Calculated properties

According to B3LYP, scheelite-type calcium molybdate (I41/a) (at the r2SCAN geometry) has a theoretical energy band gap of 5.21 eV. Experimentally, it has a band gap of 4.76 eV (single crystal, optical absorption edge). At the RPBE level, cubic Laves phase GdIr2 shows an atomic volume of 18.7 A^3/atom. Experiment gives GdIr2 (Fd-3m) a volume of 17.93 Å³/atom (diffraction). At the rVV10 level, cubanite (CuFe2S3) (Pnma) shows a unit cell dimension a of 6.257 Å, a cell length b of 10.998 Å and a cell parameter along the c axis of 6.363 Å. Experiment gives CuFe2S3 (Pnma) a = 6.234, b = 11.12, c = 6.468 Å (diffraction, on the paper's own axes). According to HSE, RbTbSe2 (R-3m) (remark: 4f levels left out) has a theoretical energy band gap of 2.75 eV. At the OFR2 level, Heusler Pd2HfAl (Fm-3m) shows a compressional wave velocity v_p of 4.32 km s⁻¹, a transverse speed of sound of 1.39 km s⁻¹ and a characteristic Debye temperature Θ of 187 K. In experiments on Pd2HfAl (Fm-3m), the Debye temperature is 182 K (polycrystal, calorimetric, T³ term of the low-temperature heat capacity). At the HSE06+D3 level, zinc-blende silver iodide shows a theoretical energy band gap of 2.49 eV. As measured, it has a band gap of 2.8 eV (zincblende). According to rVV10, Nd4InSbS9 (P43212) has a ΔE_f of -1.61 eV per atom. According to optB88-vdW, zinc-blende beryllium telluride has a unit cell dimension a of 5.668 Å. As measured, it has a = 5.59 Å (zincblende). According to revPBE+D3, pyromorphite (lead chlorophosphate) has a unit cell dimension a of 10.058 Å and a cell parameter along the c axis of 7.335 Å. Measurements on it find a = 10, c = 7.33 Å (pyromorphite). According to optB86b-vdW, monoclinic GeP (C2/m) has a theoretical energy band gap of 0.41 eV. Measurements on GeP (C2/m) find a band gap of 0.9 eV. At the optB88-vdW level, rock-salt tantalum nitride shows a ΔE_f of -1.02 eV per atom. Measurements on TaN (phase not stated) find a formation enthalpy of -252.3 kJ/mol (298 K). According to B3LYP, ZrGeTe4 (Cmc21) (remark: it relaxed far from the starting structure) has an atomic volume of 58.4 A^3/atom. In the lab, ZrGeTe4 (Cmc21) shows a volume of 29.04 Å³/atom (150 K, diffraction). According to GGA-PBEsol, Ca3Ga3TaSi2O14 (CTGS) (P321) has a high-frequency dielectric constant of 3.55. At the PBE0 level, inverse spinel NiFe2O4 (Imma) (remark: the highest polar mode's) shows a long-wavelength transverse optical (TO) phonon frequency of 691 cm^-1. According to r2SCANh, inverse spinel magnesium ferrite (Imma) has a unit cell dimension a of 5.894 Å, a cell length b of 5.907 Å and a cell parameter along the c axis of 8.326 Å. At the RPBE level, scheelite-type LLF shows a rigidity modulus μ of the isotropic aggregate of 32.0 GPa, a polycrystalline Young's modulus E of 83.7 GPa, a ν (polycrystalline) of 0.306, a second-order elastic constant C11 of 116 GPa, a second-order elastic constant C12 of 43.0 GPa and a second-order elastic constant C13 of 49.1 GPa.